1. hexagonal MoTe2: HSE12s computed band gap 1.02 eV [observed: band gap 1.0 eV (2H)]
2. Ba2Sr2P2O (space group I4/mmm), under biaxial strain of -1% in the (001) plane: DFT-HSE06 computed band gap 1.23 eV